{"compound": "CsLi10MgGeSb3S16", "space_group": "P-1", "method": "r2SCAN+rVV10", "formation energy per atom [eV atom⁻¹]": -1.02}
{"compound": "PbGe7Si8S32", "space_group": "P-4", "method": "r2SCANh", "magnetic moment [μB per atom]": 0.00}
{"compound": "TcSn7InAg15Se8S16", "space_group": "P1", "method": "HSE", "calculated direct gap Eg^dir [eV]": 0.94}
{"compound": "BeGeSi29N40", "space_group": "Pm", "method": "HSE", "calculated Eg [eV]": 4.47}
{"compound": "NbZr2O2N3", "space_group": "Cmcm", "method": "HSE", "calculated direct gap Eg^dir [eV]": 3.70, "theoretical density [g/cc]": 5.28}
{"compound": "Cu3OCl", "space_group": "P2_13", "method": "r2SCAN+rVV10", "theoretical density [g/cc]": 5.40, "formation energy with respect to competing phases [meV atom⁻¹]": 265, "cohesive energy of the solid [eV atom⁻¹]": 3.62}
{"compound": "beta-MgSO4", "method": "r²SCAN", "shear modulus G [GPa]": 50, "modulus of elasticity in tension [GPa]": 122}
{"compound": "Ta3Au2C", "space_group": "P3m1", "method": "r²SCAN", "formation energy per atom [eV atom⁻¹]": -0.29}
{"compound": "Sc6BaTe8", "space_group": "P2/m", "method": "GGA-PBEsol", "shear modulus G [GPa]": 23, "modulus of elasticity in tension [GPa]": 59}
{"compound": "LaNi7Pt48Zn7Al", "space_group": "F-43m", "method": "r²SCAN", "remark": "the magnetic order is undecided", "site magnetic moment (max.) [Bohr magnetons]": 1.22, "saturation magnetisation μ_0M_s [T]": 0.16, "magnitude of the spin polarisation of the Fermi-level density of states [%]": 2}
{"compound": "ordered GaSe0.75S0.25", "space_group": "P6_3mc", "system": "(11-20) face", "method": "RPBE", "hydrogen adsorption energy calculated with the RPBE functional [eV]": 0.19}
{"compound": "rock salt TaC", "system": "(100) face", "method": "DFT-LDA", "work function Φ [eV]": 3.96, "lab value": "TaC (Fm-3m): work function = 3.7 eV (vacuum work function)"}
{"compound": "SrSbO3", "space_group": "P2_1/c", "method": "HSE", "calculated Eg [eV]": 2.08}
{"compound": "PdSr2HO2", "space_group": "Immm", "method": "r2SCAN+rVV10", "volume [A^3/atom]": 14.4}
{"compound": "Cu3LiS2", "space_group": "Pn-3m", "method": "r²SCAN", "magnetic moment [μB per atom]": 0.00}
{"compound": "TaCuO3", "space_group": "C2/m", "method": "r²SCAN", "shear modulus G [GPa]": 26, "modulus of elasticity in tension [GPa]": 69}
{"compound": "InKO2", "space_group": "Pna2_1", "method": "HSE", "formation energy per atom [eV atom⁻¹]": -1.53}
{"compound": "V4CsO8", "space_group": "Cm", "system": "(201) face", "method": "r²SCAN", "remark": "may be polar", "surface energy per unit area [J/m2]": 0.44}
{"compound": "Hf3Ca2O8", "space_group": "C2/m", "method": "r²SCAN", "magnetic moment [μB per atom]": 0.00}
{"compound": "Gd2S3-type Sc2O3", "method": "r²SCAN", "shear modulus G [GPa]": 82, "modulus of elasticity in tension [GPa]": 213, "lab value": "Sc2O3 (Ia-3): shear modulus = 90.5 GPa (on a polycrystal), Young's modulus = 229 GPa (powder, sonic resonance)"}
{"compound": "HfCa2SiO6", "space_group": "P2_1/c", "method": "HSE", "calculated direct gap Eg^dir [eV]": 6.72, "calculated Eg^SOC [eV]": 6.59}
{"compound": "InCl", "space_group": "Ibam", "method": "r2SCAN+rVV10", "magnetic moment [μB per atom]": 0.00}
{"compound": "Pt2SiP2Se", "space_group": "Pca2_1", "system": "(010) face, slab: large", "method": "the study of adsorption in HSE06 (starting from r2SCAN+rVV10's structures)", "E_ads of CO (HSE06) [eV]": -1.09}
{"compound": "Sn2Y2BaSe", "space_group": "Pmmn", "system": "(001) face", "method": "r2SCAN+rVV10", "surface energy per unit area [J/m2]": 0.44}